First-principles data

r2SCAN with HSE06 band edges gives interstitial O (O_{i}) in Nb1 O4 Sc1 in Pnc2 (in the growth environment that most promotes this defect) a defect formation energy of the +2 charge state for EF at the valence band edge of 0.34 eV.

G0W0@HSE06 predicts that defect pyrochlore AgSbO3 (structure from r2SCAN relaxation) has a calculated Eg^dir of 3.27 eV. Measurements on it find an optical gap of 2.3 eV (at room temperature, by spectroscopic ellipsometry, on a polished pressed pellet).

r2SCAN+U gives As1 Cu2 Fe1 O6 in P1 a square root of the per-axis mean-square displacement (MSD) of Cu at 0 K of 0.040 Å, a square root of the per-axis mean-square displacement (MSD) of Fe at 0 K of 0.040 Å, a square root of the per-axis mean-square displacement (MSD) of As at 0 K of 0.032 Å and a square root of the per-axis mean-square displacement (MSD) of O at 0 K of 0.053 Å.

r2SCAN predicts that the GaN–Sr0.7Ta0.3O1.45 interface (remark: a learned potential made the glass) has a dielectric film density of 5.335 g/cm^3 and a high-frequency dielectric constant of the insulator of 3.194.

r2SCAN predicts that La1 O19 Ta7 in P-6c2 (calculated at 300 K) has a phonon frequency below which 90% of the heat is carried of 232 1/cm.

r2SCAN+U predicts that O12 S3 V2 in C2/c (calculated at 300 K) has a κL along a of 2.5 W m⁻¹ K⁻¹, a κ_lat (b axis) of 1.8 W m⁻¹ K⁻¹ and a κph ∥ c of 2.7 W m⁻¹ K⁻¹.

r2SCAN gives Co1 W2 in I4/mcm (remark: The state that began with all its spins parallel has lost its moments, and lies 2.5 meV per spin above this order in r2SCAN, which is far less than parallel spins do in the model. So its spins don't follow the model, and none of these values can be relied on) an avg. spin mag. moment per Co (own + induced) of 0.51 μ_B.

r2SCAN+U shifted to the HSE06 gap gives Na4Fe2(PO4)3 in R-3c a η_max of an ideal 0.5 μm thick solar cell (direct transitions only) of 0.5 %.

r2SCAN gives the Mössbauer signal from 193Ir nuclei in C1 Ir1 Ti3 in Imma an Ir quadrupole splitting of -1.68 mm/s, a principal EFG component Vzz at the Ir site of -10.8 ×10²¹ V/m² and a ηQ(Ir) of 0.21.

r2SCAN gives C1 N2 Zr3 in Immm a u_rms(Zr) along a at 298 K of 0.052 Å, a Zr rms displacement from equilibrium along b, ⟨u_b²⟩^(1/2), at 298 K of 0.052 Å, a r.m.s. amplitude of thermal vibration of Zr along the c-axis at T = 298 K of 0.052 Å, a u_rms(C) along a at 298 K of 0.059 Å, a C rms displacement from equilibrium along b, ⟨u_b²⟩^(1/2), at 298 K of 0.059 Å and a r.m.s. amplitude of thermal vibration of C along the c-axis at T = 298 K of 0.060 Å.

DD-RSH-CAM gives H at an interstitial site (H_{i}) in As2 Ga2 Sr1 in P2/m a trap level Et − Ev (+/-) of 0.26 eV and a trap depth Ec − Et (+/-) of 0.62 eV.

HSE06 predicts that the As–vacancy pair moving on the N sublattice in N2 O1 Si2 in Cmc21 (orthorhombic, +1 charge state) (remark: Of the many placings with an O atom on a site of N, only 15 close ones were among the starts; Another path has a saddle only 0.04 eV above this one's top, with an r2SCAN gap of just 0.7 eV) has a migration energy in the (1 0 0) plane of 5.40 eV and a highest TS energy among impurity hops of 4.25 eV.

r2SCAN gives Pt1 Sc2 Zr1 in Cmcm a principal EFG component Vzz at the Pt site of 33.2 ×10²¹ V/m² and a ηQ(Pt) of 0.46.

r2SCAN + spin-orbit coupling predicts that O1 Se3 Te1 in P1 (remark: The undoped crystal's own electrons and holes change the coefficient by 10 μV/K or more up to 10¹⁸ per cm³ at 900 K, and the second set's often at heavier doping and lower temperature too. Those values hang on the gap, and on giving electrons and holes the same relaxation time. r2SCAN usually makes a gap too narrow. HSE06 gives these bands a gap of 1.70 eV) has a 600 K undoped thermopower along the axis of third-highest σ of 17 μV K⁻¹ and a 900 K undoped thermopower along the axis of third-highest σ of 17 μV K⁻¹.

r2SCAN with HSE06 band edges gives a Ca-on-Zn antisite (CaZn) in petedunnite (CaZnSi2O6) (in the growth environment that most promotes this defect) a formation energy for EF in the middle of the band gap of 0.64 eV.

r2SCAN predicts that the 189Os Mössbauer spectrum of CaNiOs2O8 in Cmmm has a nuclear quadrupole coupling constant of osmium of 12.67 mm/s, a principal EFG component Vzz at the Os site of 17.8 ×10²¹ V/m² and a ηQ(Os) of 0.12.

r2SCAN predicts that Cr4SnSe8 in F-43m has a spin polarization at the Fermi level of 97 %.

r2SCAN + spin-orbit coupling predicts that TiFe2Pd8 in C2/m has a Fe orbital moment for magnetization along the b axis of 0.059 μ_B, a Ti orbital moment for magnetization along [0.47 0 1] of -0.004 μ_B and a Fe orbital moment for magnetization along [0.47 0 1] of 0.064 μ_B.

r2SCAN predicts that the Mössbauer signal from 197Au nuclei in Au2 Mo1 Pd5 in I4/mmm has an Au quadrupole splitting of 0.21 mm/s, a principal EFG component Vzz at the Au site of 1.96 ×10²¹ V/m² and a ηQ(Au) of 0.16.

r2SCAN + spin-orbit coupling predicts that MoGe2 in Pnma (remark: The undoped crystal's own electrons and holes change the coefficient by 10 μV/K or more up to 10²¹ per cm³ at 300 K, up to 10²¹ at 600 K and up to 10²¹ at 900 K, and the second set's often at heavier doping and lower temperature too. Those values, of which some even have their sign reversed, hang on the overlap, and on giving electrons and holes the same relaxation time) has a 900 K thermoelectric power (TEP) without doping of -7 μV K⁻¹.

r2SCAN + spin-orbit coupling predicts that Cu4 La1 Rh2 in I4/mmm has a magnetic anisotropy energy (MAE) of -1.8 meV per magnetic atom.

r2SCAN with HSE06 band edges gives interstitial Nb in LuNbO4 in P2/c a trap level Et − Ev (5+/4+) of 1.82 eV, a trap depth Ec − Et (5+/4+) of 3.15 eV, a trap level Et − Ev (4+/3+) of 2.51 eV, a trap depth Ec − Et (4+/3+) of 2.46 eV, a trap level Et − Ev (3+/2+) of 3.15 eV and a trap depth Ec − Et (3+/2+) of 1.82 eV.

r2SCAN predicts that Li2CuP2O7 in C2/c (at 300 K) has a κL along a of 4.3 W m⁻¹ K⁻¹, a κ_lat (b axis) of 4.1 W m⁻¹ K⁻¹ and a κph ∥ c of 3.8 W m⁻¹ K⁻¹.

r2SCAN with HSE06 band edges predicts that Al on the Ti site (AlTi) in O4 Sn1 Ti1 in Cm (2a site at x = 0, y = 0, z = 0, growth conditions giving the lowest defect formation energy) has a formation energy for EF in the middle of the band gap of 0.47 eV.